Crystal, Space group, System, Theory, Remark, Result, expt.
"layered hexagonal Al₀.₆₇Sc₀.₃₃N doped with 8.33 cat% Y, held flat", -, "fully relaxed, single Al₂₈Sc₁₆Y₄N₄₈ SQS", r²SCAN+rVV10, not checked against measurements, a lattice parameter 3.487 angstrom; c lattice parameter 4.376 angstrom, -
YNi4As2, P42/mnm, -, DFT (r2SCAN), -, unit-cell parameter a 7.218 angstrom; unit-cell parameter c 3.728 angstrom, -
rock-salt MgO with 1 Be for Mg in 16 formula units, -, "(001) film clamped to the lattice of VN, space group Cm, pseudocubic axes a ≤ b", DFT (PBEsol), not checked against measurements, unit cell parameter a 4.074 angstrom; b-axis length 4.074 angstrom; unit cell parameter c 4.280 angstrom; volume per formula unit 17.76 Å³; greatest deviation of any interaxial angle from 90° 0.2 deg, -
cubic tungsten mononitride (WN), "Pm3̄m, #221", -, DFT (r2SCAN), -, unit-cell parameter a 4.101 angstrom, -
polar orthorhombic (Pca21) Hf0.5Zr0.5O2 with Ba on 3.12% of the cation sites and compensating vacancies on 1.56% of the O sites, -, "(001) film at -3% biaxial strain, one quasi-random Zr16Hf15BaO63 cell", r²SCAN+rVV10, not checked against measurements, a lattice parameter 5.114 angstrom; b-axis lattice constant 4.891 angstrom; c lattice parameter 5.196 angstrom, -
"wurtzite Al₀.₆₇Sc₀.₃₃N doped with Ti (6.25% of cation sites), charge-compensated by cation vacancies (2.08% of cation sites)", -, "fully relaxed, single Al₂₈Sc₁₆Ti₃N₄₈ SQS", DFT (PBEsol), not checked against measurements, a lattice parameter 3.331 angstrom; c lattice parameter 4.766 angstrom, -
"layered hexagonal GaN co-doped with 12.5 cat% Ca and 12.5 cat% Ti, held flat", -, "fully relaxed, single Ga₃₆Ca₆Ti₆N₄₈ SQS", r²SCAN+rVV10, not checked against measurements, a lattice parameter 3.414 angstrom; c lattice parameter 4.623 angstrom, -
cubic Li₂AgAl, "F4̄3m, #216", -, DFT (PBEsol), -, unit-cell parameter a 6.226 angstrom, a = 6.35 Å (diffraction)
"layered hexagonal AlN doped with 33.3 cat% Gd, held flat", -, "lattice-matched in plane to wurtzite (0001), biaxially strained by +2%, one SQS supercell (Al₃₂Gd₁₆N₄₈)", DFT (r2SCAN), not checked against measurements, a lattice parameter 3.423 angstrom; c lattice parameter 4.934 angstrom, -
"layered hexagonal AlN doped with 4.17 cat% B, held flat", -, "lattice-matched in plane to wurtzite (0001), biaxially strained by 0%, one SQS supercell (Al₄₆B₂N₄₈)", DFT (LDA), not checked against measurements, a lattice parameter 3.067 angstrom; c lattice parameter 4.429 angstrom, -
wurtzite AlN with Y on 8.33% of the cation sites, -, "(0001) film at -1% biaxial strain, one quasi-random Al44Y4N48 cell", DFT (r2SCAN), not checked against measurements, a lattice parameter 3.138 angstrom; c lattice parameter 5.062 angstrom, -
monoclinic gallium oxide (Ga₂O₃), "C2/m, #12", "beta gallium oxide structure type, a axis longest, b axis shortest, beta = 104 deg", RPBE, -, unit-cell parameter a 12.606 angstrom; cell length b 3.111 angstrom; unit-cell parameter c 5.931 angstrom; angle β between lattice vectors a and c 103.67 deg, -
"HfO₂:Mg (Pca2₁, 3.12% cation-site substitution, 1.56% of O sites vacant for charge balance)", -, "(001) film, in-plane biaxial strain +1%, a single quasi-random Hf₃₁MgO₆₃ configuration", DFT (PBEsol), not checked against measurements, a lattice parameter 5.273 angstrom; b-axis lattice constant 5.066 angstrom; c lattice parameter 5.023 angstrom, -
rutile-structured TiO₂ with 2 yttrium substituted for titanium and 1 missing oxygen atom per 8 formula units, -, "(101) epilayer commensurately strained on RuO₂, most stable atomic arrangement identified, sp. gr. P1, crystallographic axes of ideal rutile", r²SCAN+rVV10, not checked against measurements; the rutile cell is partly reconstructed, unit cell parameter a 4.644 angstrom; b-axis length 4.474 angstrom; unit cell parameter c 3.220 angstrom; volume per formula unit 33.09 Å³; greatest deviation of any interaxial angle from 90° 7.2 deg, -
zinc blende Al0.75Sc0.25N with Gd on 8.33% of the cation sites, -, "stress-free, one quasi-random Al32Sc12Gd4N48 cell", DFT (LDA), not checked against measurements, a lattice parameter 4.529 angstrom, -
wz-AlN with a cation-site La concentration of 16.7%, -, "(0001) film, in-plane biaxial strain 0%, a single quasi-random Al₄₀La₈N₄₈ configuration", r²SCAN+rVV10, not checked against measurements, a lattice parameter 3.245 angstrom; c lattice parameter 5.192 angstrom, -
"ZrO₂:Al (Pca2₁, 6.25% cation-site substitution, 1.56% of O sites vacant for charge balance)", -, "(001) film, in-plane biaxial strain +2%, a single quasi-random Zr₃₀Al₂O₆₃ configuration", DFT (PBEsol), not checked against measurements; the polar phase is strongly distorted, a lattice parameter 5.345 angstrom; b-axis lattice constant 5.134 angstrom; c lattice parameter 5.000 angstrom, -
Ca-Zr co-doped wurtzite AlN with 12.5% Ca and 12.5% Zr on the cation sites, -, "fully relaxed, single Al₃₆Ca₆Zr₆N₄₈ SQS", DFT (PBEsol), not checked against measurements, a lattice parameter 3.269 angstrom; c lattice parameter 5.071 angstrom, -
rock salt AlN with Mg on 16.7% of the cation sites and Zr on 16.7% of the cation sites, -, "stress-free, one quasi-random Al32Mg8Zr8N48 cell", DFT (LDA), not checked against measurements, a lattice parameter 4.177 angstrom, -
In-doped rocksalt Al₀.₈₃Sc₀.₁₇N with 12.5% of the cation sites substituted, -, "fully relaxed, single Al₃₄Sc₈In₆N₄₈ SQS", DFT (LDA), not checked against measurements, a lattice parameter 4.185 angstrom, -
rutile TiO₂ with 4 Ti replaced by Al and 4 by Ta in a supercell of 8 formula units, -, "lowest-energy configuration found, zero stress, space group P4̄21m, axes of the ideal rutile cell with a ≤ b", DFT (LDA), not checked against measurements, unit cell parameter a 4.540 angstrom; b-axis length 4.540 angstrom; unit cell parameter c 2.943 angstrom; volume per formula unit 30.33 Å³, -
hexagonal ReBe₂, "P6₃/mmc, #194", -, RPBE, -, unit-cell parameter a 4.3965 angstrom; unit-cell parameter c 7.1708 angstrom, "a = 4.36, c = 7.1 Å (C14)"
anatase TiO2 with 1 Si for Ti in 8 formula units, -, "(001) film at +2% biaxial strain, space group P-42m, the ideal anatase cell's axes a ≤ b", DFT (PBEsol), not checked against measurements, unit cell parameter a 3.803 angstrom; b-axis length 3.803 angstrom; unit cell parameter c 9.246 angstrom; volume per formula unit 33.43 Å³, -
wz-AlN with a cation-site In concentration of 16.7%, -, "(0001) film, in-plane biaxial strain +3%, a single quasi-random Al₄₀In₈N₄₈ configuration", DFT (PBEsol), not checked against measurements, a lattice parameter 3.274 angstrom; c lattice parameter 5.012 angstrom, -
hexagonal CaPt₅, "P6/mmm, #191", -, RPBE, -, unit-cell parameter a 5.4317 angstrom; unit-cell parameter c 4.4513 angstrom, "a = 5.322, c = 4.368 Å"
"zb-AlN:Ca,Si with Ca on 12.5% and Si on 12.5% of cation sites", -, "fully relaxed, single Al₃₆Ca₆Si₆N₄₈ SQS", r²SCAN+rVV10, not checked against measurements, a lattice parameter 4.440 angstrom, -
SrTiO₃ in its perovskite form, -, "(001) film at +0.5% biaxial strain, space group Ima2, pseudocubic axes a ≤ b", DFT (PBEsol), not checked against measurements; its symmetry isn't settled, unit cell parameter a 3.912 angstrom; b-axis length 3.912 angstrom; unit cell parameter c 3.870 angstrom; volume per formula unit 59.23 Å³; average bond angle at anions shared by neighboring octahedra 170.2 deg, -
Ca-Zr co-doped wurtzite GaN with 8.33% Ca and 8.33% Zr on the cation sites, -, "fully relaxed, single Ga₄₀Ca₄Zr₄N₄₈ SQS", hybrid DFT (HSE06), not checked against measurements, a lattice parameter 3.274 angstrom; c lattice parameter 5.231 angstrom, -
"anatase TiO₂:Sr,F (1 Sr replacing Ti, 2 F replacing O, 16-formula-unit cell)", -, "space group P4̄m2, lowest-energy configuration sampled, fully relaxed at zero pressure, a ≤ b in the parent anatase frame", DFT (LDA), not checked against measurements, unit cell parameter a 3.745 angstrom; b-axis length 3.745 angstrom; unit cell parameter c 9.936 angstrom; volume per formula unit 34.84 Å³, -
rock salt GaN with Ca on 16.7% of the cation sites and Ta on 8.33% of the cation sites, -, "stress-free, one quasi-random Ga36Ca8Ta4N48 cell", DFT (r2SCAN), not checked against measurements, a lattice parameter 4.459 angstrom, -
Zn-Ti co-doped wurtzite AlN with 16.7% Zn and 16.7% Ti on the cation sites, -, "(0001) film, in-plane biaxial strain +1%, a single quasi-random Al₃₂Zn₈Ti₈N₄₈ configuration", DFT (LDA), not checked against measurements, a lattice parameter 3.174 angstrom; c lattice parameter 4.938 angstrom, -
"layered hexagonal Al₀.₇₅Sc₀.₂₅N doped with 16.7 cat% La, held flat", -, "lattice-matched in plane to wurtzite (0001), biaxially strained by +3%, one SQS supercell (Al₂₈Sc₁₂La₈N₄₈)", DFT (LDA), not checked against measurements, a lattice parameter 3.440 angstrom; c lattice parameter 4.576 angstrom, -